Simulation summary

crystal; symmetry; theory; volume [Å³ per atom]; experimental value
NiPtCuAl; Pmmm; r2SCAN; 12.6; -
Pd6Ga2C; Fm-3m; PBEsol; 13.8; -
α-TaO(PO4); -; r2SCAN; 11.9; TaO(PO4) (P21/c): volume 14.08 Å³/atom (diffraction)
ordered Mg0.5Hg0.5O; R-3m; r²SCAN+rVV10; 13.1; -
Ta2HSe4; R3m; r2SCAN; 20.2; -
Ca3MgSi2; P2_1/m; r²SCAN+rVV10; 25.0; -
HfOsBe2; Fm-3m; r2SCAN; 12.6; -
ThMn2Fe3; P6mm; r2SCAN; 16.0; -
Na2HfF6; P-31m; PBEsol; 14.0; -
ordered K0.5Na0.5N3; P4/mcc; PBEsol; 14.3; -
Y2Be2SiO7; P-421m; r2SCAN; 10.5; volume 10.50 Å³/atom (diffraction)
Nb3Te4; Pm-3m; PBEsol; 24.6; Nb3Te4 (P63/m): volume 25.69 Å³/atom (diffraction)
Pr2MgCu6; C2/m; r2SCAN; 17.1; -
RaAsS3; P2_1/c; r²SCAN+rVV10; 28.4; -
ScZn3P3; R3m; r2SCAN; 18.2; -
YbBeSi; P6_3/mmc; r2SCAN; 17.6; -